formula  symmetry  case  theory  remark  result  expt.
monoclinic WO2  P21/c  -  r2SCAN meta-GGA  -  bulk modulus K 301 GPa  -
trigonal PtTe$_{5}$  P$\bar{3}$m1  -  r2SCAN+D4  -  V/N 29.0 Å^3/atom  -
monoclinic Co$_{3}$TiO$_{8}$  P2$_{1}$/c  -  r2SCAN meta-GGA  -  V/N 9.0 Å^3/atom  -
monoclinic GeSi$_{2}$O$_{6}$  C2  -  r2SCAN meta-GGA  -  high-frequency dielectric constant 2.54; frequency of the softest optical mode at the Brillouin-zone center 127 cm-1; highest Γ-point phonon frequency including LO–TO splitting 1197 cm-1  -
thortveitite-type yttrium pyrosilicate  -  temperature: 300  HSE06 hybrid DFT  -  c-axis κ$_{l}$ at T = 300 K obtained by solving the BTE at the HSE06 level 9.26 W/m·K  thermal conductivity 6.3 W/(m K) (polycrystal, 295 K, steady-state thermoreflectance)
tetragonal Zr$_{2}$Mo$_{3}$Tc$_{4}$Pb  P4/mmm  -  DFT (PBEsol)  -  ρ$_{calc}$ 10.45 g/cc; density of states at the Fermi level 0.77 per eV per atom  -
orthorhombic Ba$_{3}$Dy$_{2}$Ag$_{2}$O$_{5}$Te$_{2}$  Cmcm  -  HSE06 hybrid DFT  4f levels left out  theoretical minimum direct energy gap 2.64 eV  -
cubic LiInSi  F$\bar{4}$3m  -  HSE06 hybrid DFT  -  theoretical minimum direct energy gap 1.09 eV  -
orthorhombic CsBaP  Pbcn  temperature: 300  Boltzmann equation in r2SCAN+rVV10  -  mean phonon thermal conductivity κ$_{ph}$ at 300 K calculated using r2SCAN with van der Waals corrections 0.61 W/m·K; lowest directional κ$_{L}$ at 300 K (r2SCAN, phonon BTE) 0.52 W/m·K; lattice thermal conductivity anisotropy ratio κ$_{max}$/κ$_{min}$ at 300 K (BTE, r2SCAN) 1.42; average phonon linewidth-to-frequency ratio at 300 K from the Boltzmann transport equation with r2SCAN 3.18 %; wave-like tunneling fraction of the lattice thermal conductivity at 300 K from the Boltzmann transport equation with r2SCAN 21.14 %  -
CrSb2  C2/c  -  r2SCAN meta-GGA  -  V/N 25.5 Å^3/atom  CrSb2 (Pnnm): volume 22.59 Å³/atom (diffraction)
cubic palladium triphosphide (PdP$_{3}$)  Im$\bar{3}$  -  DFT (PBEsol)  -  net spin moment 0.00 μB/atom  -
monoclinic Ge$_{4}$O$_{3}$S$_{5}$  P2  -  r2SCAN meta-GGA  -  E$_{f}$ -0.84 eV/atom  -